First-principles data

Q: What does PBE+D3(BJ) give for Li₂CuClBr₂ (P3m1)?
A: The unit-cell edge length a is 3.745 Å, the unit-cell parameter c is 8.995 Å, the D_calc is 4.144 g cm⁻³ and the average nearest-neighbor distance is 2.592 Å.

Q: What does PET-OMat-S (machine-learned potential) give for HfGeSi (F222)?
A: The bulk elastic modulus is 124 GPa.

Task: estimate the rVV10 result for SbBN₂ (Amm2).
Answer: DOS within ~0.4 eV of E_F 0.401 states/eV per atom

Q: What does LDA give for CuPt-ordered In₀.₅Ga₀.₅P (R3m)?
A: The single-crystal elastic constant C33 is 152.9 GPa, the single-crystal elastic constant C44 is 36.72 GPa, the Poisson's ratio from the Hill-averaged bulk and shear moduli is 0.269, the empirically estimated Vickers hardness is 6.232 GPa, the speed of sound (longitudinal, polycrystalline) is 5.355 km/s and the transverse elastic wave velocity in the polycrystal is 3.011 km/s.

Q: What does PET-MAD-S 1.6 (machine-learned potential) give for TiPtSi₂ (Pmn2₁) (biaxially strained by +1% in the (001) plane)?
A: The energy difference ΔE with respect to the unstrained lattice is 2.357 meV/atom and the mean in-plane stress (negative in compression) is 2.398 GPa.

Task: estimate the rSCAN result for HfGe₂Si₃N₈ (C2).
Answer: effective mass of electrons 0.45 mₑ

Task: estimate the PBEsol result for WSn₂ (P6₂22) (remark: doubtful: the gap is so narrow that the bands may be crossed or inverted).
Answer: theoretical bandgap 0.04 eV

Q: What does PBE+D3(BJ) give for ordered In₀.₅Ga₀.₅Se (P-6m2) (remark: without LO-TO splitting)?
A: The ω_max(Γ) is 290 cm-1.

Task: estimate the r2SCAN0 result for ordered RuGe₀.₂₅Si₀.₇₅ (R3) ((11-20) in-plane biaxial strain of +3.6%, no out-of-plane cell relaxation) (remark: doubtful: the step to a band edge, which was taken from another method's bands, may not hold here).
Answer: theoretical minimum vertical band gap 1.431 eV

Q: What does PBEsol give for RbO (P-62m)?
A: The static relative permittivity is 8.0.

Q: What does PBE give for YAlO₃ (C2/m)?
A: The D_calc is 4.812 g cm⁻³, the average nearest-neighbor distance is 1.967 Å, the unit-cell edge length a is 11.49 Å, the b is 3.191 Å, the unit-cell parameter c is 6.178 Å and the cell angle beta (conventional cell) is 92.75 °.
In the lab, YAlO3 (Pnma) shows a density of 5.37 g/cm³ (298 K, Ce-activated).

Q: What does PET-OMAD-S (machine-learned potential) give for WMo3C4 (P63/mmc) (+1.2% biaxial strain in the (0001) plane)?
A: The volume is 10.5 Å^3/atom.

Q: What does WC give for ZrNiSn (P-62m) (using the ZrNiAl cell parameters)?
A: The DOS within ~0.2 eV of E_F is 0.839 states/eV per atom.

Q: What does PET-OMat-S (machine-learned potential) give for In₆AlP₅As₂ (R3m) (remark: without LO-TO splitting)?
A: The ω_max(Γ) is 361 cm-1.

Q: What does r2SCAN+D4 give for TeCl₂ (P4₂/mnm)?
A: The formation energy from the elements is -0.37 eV/atom.

Task: estimate the PET-OMAD-S (machine-learned potential) result for SnSi₅Ge₆ (Cm).
Answer: bulk elastic modulus 71 GPa

Q: What does PBEsol give for L10 MnGa (P4/mmm) (+1.5% biaxial strain in the (001) plane)?
A: The DOS within ~0.2 eV of E_F is 0.468 states/eV per atom, the ⟨v_F⟩ is 5.113 10⁵ m/s, the spin polarization near the Fermi level is -30.62 %, the largest atomic spin magnetic moment is 2.364 Bohr magnetons and the mean in-plane stress (negative in compression) is 2.913 GPa.

Q: What does LDA give for rock-salt RbBr (Fm-3m) (at 3 GPa)?
A: The m_h* (harmonic average over directions) is 1.051 mₑ.

Task: estimate the MACE-MPA-0 (machine-learned potential) result for HfWTe₈ (P422) (biaxially strained by -1.5% in the (001) plane).
Answer: energy difference ΔE with respect to the unstrained lattice 4.305 meV/atom and mean in-plane stress (negative in compression) -1.582 GPa

Q: What does r2SCAN+rVV10 give for α-PbO (P4/nmm) (remark: without LO-TO splitting)?
A: The ω_max(Γ) is 419 cm-1.

Q: What does HSE06 give for SbVS₄ (P-6m2)?
A: The theoretical bandgap is 0.00 eV.

Q: What does LDA give for FeAlNP (P3m1) (using the FeAlNAs cell parameters)?
A: The theoretical bandgap is 0.00 eV.

Q: What does r2SCAN give for Ca₂TiSnO₆ (P4/mmm) (under 6 GPa pressure)?
A: The unit-cell edge length a is 3.910 Å, the unit-cell parameter c is 7.790 Å, the D_calc is 4.779 g cm⁻³, the average nearest-neighbor distance is 2.081 Å, the distance from tin to the closest atom in its first coordination shell is 1.955 Å and the d_max from Sn to its first coordination shell is 2.012 Å.

Task: estimate the LDA result for Pb2SeTe (R-3m).
Answer: theoretical bandgap 0.29 eV
As measured, PbSe0.5Te0.5 (alloy, Fm-3m) has a band gap of 0.3 eV (300 K, optical gap).